First-principles data

compound, symmetry, case, theory, result, measured
TaNb5P6, Imm2, "biaxial ε∥ = -1.2%, (010) plane", GGA-PBE, length of lattice vector a 3.300 Å; b-axis length 10.14 Å; c lattice constant 11.28 Å; mass density 7.311 g/cm^3; avg. NN distance rNN 2.526 Å; minimum first-shell distance around Ta 2.532 Å, -
ZrTa2Nb3N6, C2/m, under an applied pressure of 8 GPa, GGA-PBE, length of lattice vector a 13.58 Å; b-axis length 3.113 Å; c lattice constant 6.246 Å; mass density 10.52 g/cm^3; avg. NN distance rNN 2.184 Å; minimum first-shell distance around Ta 2.171 Å, -
SrHfMn2Ga10, Pmmm, "biaxial ε∥ = +1.2%, (001) plane", LDA, length of lattice vector a 4.185 Å; b-axis length 6.809 Å; c lattice constant 8.237 Å; mass density 7.593 g/cm^3; avg. NN distance rNN 2.555 Å; minimum first-shell distance around Mn 2.403 Å, -
In2GaAlO6, P-6m2, -, GGA-PBE, length of lattice vector a 3.329 Å; c lattice constant 12.12 Å; mass density 6.028 g/cm^3; avg. NN distance rNN 1.985 Å; minimum first-shell distance around In 2.207 Å; d_max from In to its first coordination shell 2.208 Å, -
thortveitite-type Sc2Si2O7, -, "biaxial ε∥ = -2%, (001) plane", GGA-PBEsol, length of lattice vector a 6.357 Å; b-axis length 8.332 Å; c lattice constant 4.786 Å; mass density 3.456 g/cm^3; avg. NN distance rNN 1.708 Å; minimum first-shell distance around Sc 2.054 Å, "Sc2Si2O7 (C2/m): a = 6.503, b = 8.498, c = 4.682 Å (structure refinement, on the paper's own axes); unstrained Sc2Si2O7 (thortveitite, C2/m): density 3.3 g/cm³"
CaLa4HgSe8, I-4, -, GGA-PBE, length of lattice vector a 8.991 Å; c lattice constant 9.301 Å; mass density 6.308 g/cm^3; avg. NN distance rNN 2.954 Å, -
NiBr2, -, sheet, GGA-PBEsol, length of lattice vector a 3.604 Å; avg. NN distance rNN 2.498 Å; vertical height h between the lowest and highest atoms 2.764 Å, -
alpha-quartz SiO2, P3221, +1% biaxial strain in the (0001) plane, r²SCAN, length of lattice vector a 4.974 Å; c lattice constant 5.410 Å; mass density 2.582 g/cm^3; avg. NN distance rNN 1.613 Å; minimum first-shell distance around O 1.613 Å; d_max from O to its first coordination shell 1.617 Å, "unstrained SiO2 (quartz (low, below 573 C), P3121): a = 4.913, c = 5.404 Å; unstrained SiO2 (β-quartz (low-temperature form, trigonal), P3121): density 2.65 g/cm³ (293 K)"
Pb2ZrSnO6, Pmm2, -, r²SCAN, length of lattice vector a 4.137 Å; b-axis length 5.822 Å; c lattice constant 5.913 Å; mass density 8.400 g/cm^3; avg. NN distance rNN 2.110 Å, -
NaLuTi2O6, Amm2, under an applied pressure of 2.5 GPa, GGA-PBE, length of lattice vector a 7.683 Å; b-axis length 5.413 Å; c lattice constant 5.581 Å; mass density 5.576 g/cm^3; avg. NN distance rNN 1.963 Å; minimum first-shell distance around Na 2.479 Å, -
Tl3Al, P-6m2, at 0.5 GPa, GGA-PBE, length of lattice vector a 3.414 Å; c lattice constant 10.95 Å; mass density 9.621 g/cm^3; avg. NN distance rNN 3.194 Å; minimum first-shell distance around Tl 3.121 Å; d_max from Tl to its first coordination shell 3.634 Å, -
Ge4SSe2Te, Pm, "Pm-ordered, unlike-pair fraction 44%", r²SCAN+rVV10, length of lattice vector a 4.561 Å; b-axis length 3.847 Å; c lattice constant 11.05 Å; mass density 5.210 g/cm^3; avg. NN distance rNN 2.525 Å, -
ordered MgS0.75Te0.25, Pm, -, r²SCAN, length of lattice vector a 9.725 Å; b-axis length 4.173 Å; c lattice constant 9.896 Å; mass density 2.660 g/cm^3; avg. NN distance rNN 2.494 Å; conventional unit-cell parameter β 93.72 °, -
ordered Hf0.625Zr0.375Si, C2, -, GGA-PBE, length of lattice vector a 8.386 Å; b-axis length 9.883 Å; c lattice constant 7.465 Å; mass density 8.336 g/cm^3; avg. NN distance rNN 2.579 Å; conventional unit-cell parameter β 116.4 °, -
MgZn5O6, R3, -, GGA-PBEsol, length of lattice vector a 5.610 Å; c lattice constant 15.61 Å; mass density 5.237 g/cm^3; avg. NN distance rNN 1.969 Å, -
Cr3CoS4Br4, -, "nanosheet, uniaxial Δa/a0 = +1.2%, with a the shortest lattice vector", GGA-PBEsol, length of lattice vector a 4.649 Å; b-axis length 6.881 Å; avg. NN distance rNN 2.347 Å; vertical height h between the lowest and highest atoms 5.550 Å; minimum first-shell distance around Br 2.404 Å; d_max from Br to its first coordination shell 2.488 Å, -